DFT results

[GW (G0W0@PBE)] beta-GaSe in P6₃/mmc: calculated bandgap energy = 1.8 eV [experiment: band gap = 2.01 eV (295 K, photoluminescence peak)]
[rSCAN] HfWN in Cm: calculated bandgap energy = 0.0 eV
[HSE06@PBE] Bi₅SbSe₄Te₅ in Cm: calculated bandgap energy = 0.4 eV
[r²SCAN] antifluorite Mg₂Ge in Fm3̄m, at 0.5 GPa: calculated bandgap energy = 0.4 eV [experiment: Mg2Ge (antifluorite, Fm-3m) at ambient pressure: band gap = 0.54 eV (298 K)]
[GLLB-SC] InAl3Sb4 in P-4m2, on the lattice of GaAl3Sb4: calculated bandgap energy = 1.7 eV
[vdW-DF-cx] In3Sc2N5 in R-3m: calculated bandgap energy = 1.2 eV
[GFN1-xTB (tight binding)] SiC₃ in R3m, (0001)-plane biaxial strain: +1.5%: calculated bandgap energy = 2.4 eV
[PBE0@PBE] K₃TaO₈ in I4̄2m, (001)-plane biaxial strain: +0.8%: calculated bandgap energy = 6.3 eV
[GFN1-xTB (tight binding)] AlB3N3As in P3m1, at 4 GPa: calculated bandgap energy = 0.0 eV
[GGA-PBE] Nb₃VC₂ in P3m1, sheared by +3% between the [11̄00] and [112̄0] axes: calculated bandgap energy = 0.0 eV
[HSEsol] Pb₃Ti₂SnO₉ in Cm: calculated bandgap energy = 3.3 eV
[PW91] alpha-LiGaO2 in R-3m, -1.5% uniaxial strain along [0001]: calculated bandgap energy = 3.6 eV [experiment: unstrained LiGaO2 (Pna21): band gap = 5.6 eV (powder, optical band gap)]